First-principles data

LDA gives the (110) surface of VIrAl2 in Fm-3m (8.5 Å film) a net moment of 0.56 μB/atom. HSE06 gives the (10-10) surface of ScS in P63/mmc (9.2 Å film) a calculated band gap of 0.00 eV. In the lab, bulk ScS (Fm-3m) shows a band gap of 0 eV (a metal, no gap). vdW-DF3-opt2 predicts that Ba substituting for Ca in CaNi3Al2 in P6/mmm (1 in 6) has a density of states within about 0.4 eV of the Fermi level of 0.454 states/eV per atom. HSE06 predicts that CsNaSb in I4/mmm (remark: doubtful) has a calculated widest gap near the Fermi level of 0.443 eV and a calculated gap between filled and empty levels of 0.443 eV. PBEsol gives tetragonal Pb2Sn2SSe3 in P4mm a lattice constant a of 4.221 Å, a lattice constant c of 12.00 Å, a density of 7.153 g/cm³, a mean distance to the nearest neighbour of 2.929 Å and a shortest distance between two atoms of 2.817 Å. PET-OMAD-S (machine-learned potential) gives the neutral point defect V_{Cu} in tetragonal CaPtCuGa2 in I-4m2 (25-atom cell, from the pure elements) a defect formation energy of 0.02 eV. r²SCAN predicts that the point defect Ge_{Ga} in orthorhombic AuAg4Ga in Amm2 (1 in 6) has a substitution energy of 0.56 eV. r²SCAN+rVV10 gives trigonal Sn2PtS3Se3 in P3m1 (remark: doubtful: it includes the strain energy of another functional's geometry) an energy of formation of -0.48 eV/atom.